Cd₄SeTe₃ (#160), under 4 GPa pressure
functional: PBEsol
volume: 30.5 Å³ per atom

SnPbNCl (#160)
functional: PBE+D3(BJ)
volume: 22.0 Å³ per atom

NaSb (#123)
functional: PET-MAD-S 1.6 (machine-learned potential)
volume: 25.7 Å³ per atom
experimental value: NaSb (P21/c): volume = 29.80 Å³/atom (diffraction)

Zn₈NiMgO₁₀ (#8)
functional: PBE+U
volume: 12.3 Å³ per atom

Ga₄TeSe₂S (#156), (0001)-plane biaxial strain: -2.4%
functional: PBE+D3(BJ)
volume: 24.2 Å³ per atom

HfSiO4 (Pmn21)
functional: PBEsol
volume: 10.1 Å³ per atom
experimental value: HfSiO4 (I41/amd): volume = 10.73 Å³/atom (diffraction)

Nb₂O₅ (#139)
functional: PBEsol
volume: 18.8 Å³ per atom
experimental value: Nb2O5 (C2/c): volume = 11.91 Å³/atom (diffraction)

ZnCd₂Te₃ (#156), (0001)-plane biaxial strain: -3.6%
functional: PBEsol
volume: 30.8 Å³ per atom

Y2Sc3N5 (R-3m)
functional: PET-OMat-S+D3(BJ) (machine-learned potential)
volume: 12.5 Å³ per atom

Mo₃Ge₂Si₄ (#42)
functional: r2SCAN
volume: 13.9 Å³ per atom

Sr2AlTaO6 (P4/mmm), +1% uniaxial strain along [100]
functional: PET-MAD-S 1.6 (machine-learned potential)
volume: 12.0 Å³ per atom

Ti₂HfBa₃O₉ (#99)
functional: MACE-MPA-0 (machine-learned potential)
volume: 13.8 Å³ per atom